Calculated properties

With MACE-MPA-0 (machine-learned potential), we obtain for Ni$_2$AuAgSn$_4$ [C2/m, no. 12] a G$_H$ of 31.80 GPa, a Hill-averaged Young's modulus of 83.92 GPa, an isotropic Poisson ratio (VRH) of 0.320, a polycrystalline longitudinal sound velocity of 3.629 km s⁻¹, a transverse elastic wave velocity in the polycrystal of 1.869 km s⁻¹ and a Debye characteristic temperature from elastic data of 227.8 K. Calculations on Au$_3$AgBi$_2$In$_2$ [Pmmm, no. 47] with HSE06 yield a V/N of 22.4 Å^3/atom. Calculations on a Sb atom occupying a Mg lattice site (Sb$_\text{Mg}$) in Mg$_2$AgInS$_4$ [I-42m, no. 121] (1 in 10) with HSE06 (remark: doubtful: the moment doesn't fit the electron count, so bands are partly filled on this k-mesh) yield a calculated maximum gap around the Fermi energy of 2.206 eV, a calculated gap between the highest occupied and lowest unoccupied levels of 0.000 eV, a M$_{tot}$ per cell of 0.750 μ_B and a maximum site-projected spin moment of 0.223 μ_B. Calculations on an Ag atom occupying a Cu lattice site (Ag$_\text{Cu}$) in Mg$_3$Y$_2$Cu [R-3m, no. 166] (1 in 4) with TM yield a DOS near E$_F$ (about ±0.4 eV) of 0.953 states/eV per atom. With BEEF-vdW, we obtain for Li$_3$Cu$_2$O$_4$ [C2/m, no. 12] a V/N of 10.5 Å^3/atom. Experiment gives Li3Cu2O4 (C2/m) a volume of 9.74 Å³/atom (diffraction). With HISS, we obtain for the neutral O vacancy (V$_\text{O}$) in a sheet of ZrP$_2$O$_6$F$_2$ (33-atom cell) (remark: doubtful) an IP of 8.87 eV. Calculations on Ca$_2$Pd$_2$Au$_3$(001) [C2/m, no. 12] (12.8 Å film) with r2SCAN+SOC yield a DOS near E$_F$ (about ±0.2 eV) of 0.341 states/eV per atom. Calculations on Mg$_2$Zn$_3$S$_3$O$_2$ [P1, no. 1] with r2SCANh yield a V/N of 16.4 Å^3/atom.